titanium dibromide (TiBr2), isolated sheet, uniaxial Δa/a_0 = -1.2%, with a the shortest lattice vector by PBEsol+SOC -> calculated bandgap 0.3 eV
PtAl2 in I4/mmm, -3% biaxial strain in the (001) plane, other dimensions held by GGA-PBE (remark: without LO-TO splitting) -> maximum zone-center phonon frequency (no LO-TO splitting) 441 1/cm
Cs2TiPAs in Immm, on the lattice of Cs2ZrPAs by GGA-PBE -> mean NN distance 2.977 angstrom, mean distance d_avg of the 4 nearest atoms from the Ti site 2.626 angstrom
monoclinic niobium oxide diiodide (NbOI2) in C2, uniaxial [001] strain of -3% by MACE-MPA-0+D3(BJ) (machine-learned potential) (remark: without LO-TO splitting) -> maximum zone-center phonon frequency (no LO-TO splitting) 491 1/cm; vs expt.: unstrained NbOI2 (C2): highest zone-centre phonon 612 cm⁻¹ (Raman)
tetragonal Ca3MgO4 in P4/mmm by r2SCAN+rVV10 -> calculated minimum vertical band gap 4.351 eV
tetragonal LaLuAl2O6 in I-42m by GGA-PBEsol -> electron band mass 0.73 m₀
tetragonal Fe6PtNi5 in P4/mmm, uniaxial [110] strain of -1.6% by GGA-PBE -> volume per atom 12 Å3/atom
Li2PbWO6 in P4/m by HSE -> calculated bandgap 1.5 eV
Al2TaPO8 in P2 by r²SCAN -> mean distance d_avg of the 6 nearest atoms from the P site 1.746 angstrom
orthorhombic ordered Mg0.5Zn0.5Sn2O5 in Amm2, biaxially strained by +2% in the (001) plane, cell otherwise fixed by r²SCAN -> ΔE vs. the undeformed cell 10.29 meV/atom, average of the two in-plane principal stresses (tension taken as positive) 6.426 GPa
β-titanium by GGA-PBE -> calculated density 4.609 g/cm3, mean NN distance 2.819 angstrom, lattice parameter a 3.255 angstrom, mean distance d_avg of the 8 nearest atoms from the Ti site 2.819 angstrom; vs expt.: density 4.35 g/cm³ (β, bcc, high-temperature phase), a = 3.31 Å (bcc, high-temperature allotrope)
ordered VSe1.5Te0.5, isolated sheet, fixed Mo2Se3Te cell by GGA-PBE -> total magnetic moment per atom 0.3 μB/atom
trigonal ordered Si0.5Ge0.5 in P-3m1 by GGA-PBE -> calculated minimum vertical band gap 0.603 eV
GaNbO4 in P21/c, on the lattice of AlNbO4 by GGA-PBE -> calculated bandgap 1.9 eV
tetragonal WGeSi in I4mm, shear strain of +1.12% between the [100] and [001] directions by revTPSS -> density of states within about 0.2 eV of the Fermi energy 0.147 states/eV per atom
orthorhombic Na2MgSe2 in Ibam, uniaxially strained by +2.4% along [001], zero transverse strain by DFT-LDA -> calculated bandgap 2.0 eV